Computed values

Compound, Space group, Theory, Formation enthalpy [eV/atom], observed
KLiTiO3, No. 63, hybrid DFT (HSE06), -2.63, -
chalcopyrite LiInS2, -, DFT (r2SCAN), -1.13, -
VAsP, No. 12, DFT (r2SCAN), -0.50, -
cubic Zn(CN)2, No. 215, DFT (r2SCAN), 0.17, "Zn(CN)2 (phase not stated): formation enthalpy = 22.9 kcal/mol (single crystal, 298.15 K)"
Mg2PdB2, No. 166, DFT (r2SCAN), -0.29, -
Zr4C3N, No. 221, DFT (r2SCAN), -1.28, -
RbIrS2, No. 160, DFT (r2SCAN), -0.83, -
TeO2, No. 24, DFT (r2SCAN), -0.80, TeO2 (P41212): formation enthalpy = -1.123 eV/atom (298 K)
Li4Al2Si, No. 166, DFT (r2SCAN), -0.20, -
LaBi3S6, Pmc21, r2SCAN+rVV10, -0.96, -
LiZnPO4, No. 146, r2SCAN+rVV10, -2.36, -
LaSI, No. 59, r2SCAN+D4, -2.17, -
BiSCl, No. 156, r2SCAN+rVV10, -0.78, "BiSCl (Pnma): formation enthalpy = -208 kJ/mol (give or take 0.023, at 298 K, from decomposition pressures)"
brunogeierite (Fe2GeO4), -, r2SCAN+U, -1.72, -
CaYAu2, No. 225, DFT (r2SCAN), -0.86, -
Na2Pt2B, No. 127, DFT (r2SCAN), -0.42, -
NaSiAs, No. 186, DFT (r2SCAN), -0.28, -
KBi2NbO6, No. 147, hybrid DFT (HSE06), -1.73, -
HoBiThO2, No. 107, DFT-PBEsol, -2.75, -
Na2ZnSiSe4, No. 7, r2SCAN+rVV10, -0.93, -
Ti2InC MAX phase, -, DFT (r2SCAN), -0.79, -
Li2NiSi, No. 166, DFT (r2SCAN), -0.38, -
RbCuBr2, No. 84, r2SCAN+rVV10, -1.11, -
TaMoBC, Cmcm, DFT (r2SCAN), -0.66, -